When a sheet of Sn2S3Se (+1% biaxial strain in its plane) is calculated with PBE (remark: doubtful), the electron affinity is 5.0 eV.
When BaSrHf2O6 [Fm-3m] is calculated with PBE, the lowest optical phonon at the zone centre (negative if imaginary) is -122.9 cm⁻¹.
We ran PBEsol on FeBiI [Pmn2_1] (uniaxial strain ∥ [001]: -1.5%) and found that its density of states within about 0.2 eV of the Fermi level is 0.792 states/eV per atom, its spin polarisation near the Fermi level is -48.55 % and its largest spin moment on one atom is 1.796 μB.
When TaNb2CN2 [P-6m2] (+3% biaxial strain in the (0001) plane) is calculated with PBEsol, the volume is 11 Å³/atom.
We ran r2SCAN on diantimony trioxide (Sb2O3) [P-3m1] and found that its volume is 14 Å³/atom. When Sb2O3 (Fd-3m) is measured, the volume is 17.34 Å³/atom (diffraction).
When SrCaRe2Bi4 [P4mm] is calculated with PBE (remark: doubtful), the lattice constant c is 11.04 Å.
When BaTiO3 [Amm2] (-1.2% biaxial strain in the (100) plane) is calculated with SevenNet-l3i5 (machine-learned potential), the lowest optical phonon at the zone centre (negative if imaginary) is -137.4 cm⁻¹.
We ran PET-OMat-S (machine-learned potential) on Si3Ge5 [Pmm2] ((100) plane strained biaxially by -1.5%) (remark: without LO-TO splitting) and found that its highest zone-center phonon frequency is 467 cm-1.
We ran PBE on a 2D sheet of hafnium(IV) sulfide (HfS2) and found that its ionization energy is 6.4 eV.
When HgMg3S4 [Pm] (at a pressure of 4.5 GPa) is calculated with PET-MAD-S 1.6 (machine-learned potential), the volume is 22 Å³/atom.
We ran PBE on Al2AsP [P3m1] ((10-10) plane strained biaxially by -1.5%) and found that its volume is 22 Å³/atom.
When LiMnS2 [R-3m] ((10-10) plane strained biaxially by -2.25%) is calculated with PBEsol (remark: not the ground state), the calculated band gap is 0.0 eV.